DFT results

[PBEsol+D3] Ba2CaB2S6 (C2/m, monoclinic), (1 0 0) facet, d_slab = 9.9 Å: electron affinity = 2.19 eV
[TASK] Nb2Si (I4/mcm), (101) surface, 5.9 Å film: density of states within about 0.2 eV of the Fermi level = 0.654 states/eV per atom
[HSE06] Ca2CoC2N2 (C2/c, monoclinic), Ni-on-Co substitution (Ni_Co), 1 out of 4 (remark: doubtful: it includes the strain energy of another functional's geometry): substitution energy = -0.14 eV
[TM] Pd3B (P6322, hexagonal): volume = 13.1 Å³/atom; vs experiment: Pd3B (Pnma): volume 12.49 Å³/atom (diffraction)
[MACE-MPA-0 (machine-learned potential)] Ga2SbS4 (I4/m) (remark: without LO-TO splitting): top optical phonon = 372 cm-1
[r2SCAN+SOC] Pd2AuSe3 (P-3m1), Sb substituting for Au, 1 in 6: density of states within about 0.4 eV of the Fermi level = 0.258 states/eV per atom
[BLYP] Ca3La4 (I4/mmm, tetragonal), (1 0 1) facet, d_slab = 7.4 Å (remark: doubtful): density of states within about 0.2 eV of the Fermi level = 1.474 states/eV per atom
[PBEsol] HfTa2WC4 (Cm, monoclinic): density of states within about 0.4 eV of the Fermi level = 0.316 states/eV per atom, shear modulus (Hill average) = 221.6 GPa, Young's modulus (Hill average) = 543.5 GPa, highest zone-centre vibration of the computed cell = 695.7 cm⁻¹, Poisson's ratio (Hill average) = 0.226, longitudinal speed of sound in a polycrystal = 6.558 km/s